Computed values

BaGa4Se7 [Pc]
functional: PBE0
calculated min. direct gap: 3.21 eV
experiment: band gap 2.91 eV (80 K)

L21 VRu2Si
functional: HSEsol
lattice parameter a: 5.849 Å

monoclinic hexaindium heptasulfide (In6S7) [P21/m, no. 11]
functional: r2SCANh
lattice parameter a: 9.151 Å
length of lattice vector b: 3.899 Å
unit cell dimension c: 17.374 Å
lattice angle β: 101.93 deg
experiment: a = 9.088 Å (on the paper's own axes)

chalcopyrite manganese germanium diarsenide
functional: rVV10
Mn spin moment: 3.62 Bohr magnetons

orthorhombic In2La2BaSe7 [Pbam, no. 55]
functional: r2SCAN0
calculated band-gap energy: 2.6 eV

perovskite TiYO3 [Pnma, no. 62]
functional: BEEF-vdW
average volume per atom: 12 Å^3/atom
experiment: volume 11.47 Å³/atom (127 K, diffraction)

Pd3Si [Pnma]
functional: r2SCAN-L
ΔHf: -0.5 eV atom⁻¹
experiment: formation enthalpy -253 kJ/mol (298 K)

tetragonal platinum monosulfide (PtS) [P42/mmc, no. 131]
functional: OFR2
ΔHf: -0.5 eV atom⁻¹
experiment: formation enthalpy -81.6 kJ/mol (cooperite)

hexagonal GaTi2 [P63/mmc, no. 194]
functional: PBE
Ti spin moment: 0.00 Bohr magnetons

monoclinic K4GeP4S12 [C2/c, no. 15]
functional: r2SCAN+D4
calculated min. direct gap: 2.55 eV

rhombohedral trinickel tellurate (Ni3TeO6) [R3, no. 146]
functional: optB88-vdW
calculated band-gap energy: 0.3 eV
experiment: band gap 2.6 eV (single crystal, optical transmittance)

cotunnite-type strontium dihydride
functional: vdW-DF-cx
lattice parameter a: 6.279 Å
length of lattice vector b: 3.821 Å
unit cell dimension c: 7.243 Å
experiment: a = 6.361, b = 3.857, c = 7.303 Å (293 K, diffraction, on the paper's own axes)

rhombohedral bismuth iodide, based on the r²SCAN-rVV10 crystal structure
functional: G0W0 from PBE
calculated min. direct gap: 3.40 eV
experiment: smallest direct gap 1.96 eV (single crystal, spectroscopic ellipsometry)

P2Se5 [P21/c], on the r2SCAN+rVV10 structure
functional: LC-ωPBE
calculated band-gap energy: 6.9 eV

D024 Ni3Ti
functional: HSEsol
elastic modulus C33: 422 GPa
elastic modulus C44: 98.9 GPa
elastic modulus C66: 124 GPa

monoclinic orthophosphoric acid (H3PO4) [P21/c, no. 14]
functional: vdW-DF3-opt2
lattice parameter a: 5.753 Å
length of lattice vector b: 4.764 Å
unit cell dimension c: 11.421 Å
lattice angle β: 95.19 deg

wurtzite ZnO [P63mc]
functional: HSE06
bulk modulus B0: 145 GPa
experiment: bulk modulus 139.4 GPa (adiabatic)

orthorhombic dicalcium cuprate (Ca2CuO3) [Immm, no. 71]
functional: revPBE
remark: in its own antiferromagnetic order
magnetic moment per atom: 0.0 Bohr magnetons per atom

tetragonal zirconium orthosilicate (ZrSiO4) [I41/amd, no. 141]
functional: r2SCAN+rVV10
isotropic shear modulus: 108 GPa
polycrystalline elastic modulus E: 279 GPa
ν (polycrystalline): 0.299
elastic modulus C11: 430 GPa
elastic modulus C12: 69.4 GPa
elastic modulus C13: 156 GPa
experiment: shear modulus 98.5 GPa (zircon, 293 K, resonant ultrasound spectroscopy), Young's modulus 195 GPa (zircon, ceramic, 298 K, monolithic, average of four samples, flexure load-deflection), Poisson's ratio 0.25 (zircon, 298 K), C11 424.3 GPa (zircon, single crystal, 298 K, nonmetamict), C12 70.3 GPa (zircon, single crystal, nonmetamict), C13 149.5 GPa (zircon, single crystal, set iii of three)

hcp cadmium metal
functional: OFR2, Reuss's bound, as under hydrostatic pressure
bulk modulus B0: 44 GPa
experiment: bulk modulus 47.7 GPa

orpiment (diarsenic trisulfide) [P21/c, no. 14]
functional: OFR2
lattice parameter a: 4.256 Å
length of lattice vector b: 9.795 Å
unit cell dimension c: 12.174 Å
lattice angle β: 109.99 deg
experiment: a = 4.22, b = 9.57, c = 11.46 Å (monoclinic layered orpiment, powder XRD, on the paper's own axes)

layered VLiO2
functional: r2SCAN0
lattice parameter a: 2.919 Å
unit cell dimension c: 14.396 Å
experiment: a = 2.84, c = 14.7 Å (α-NaFeO2 type)

rock salt cobalt monoxide
functional: HSE06
highest zone-centre mode frequency (LO/TO splitting included): 574 1/cm
ωLO(Γ): 574 1/cm
experiment: zone-centre LO phonon 552 cm⁻¹ (rock-salt, 298 K, IR reflectance)

C15 V2Zr [Fd-3m, no. 227]
functional: rev-vdW-DF2
ΔHf: 0.0 eV atom⁻¹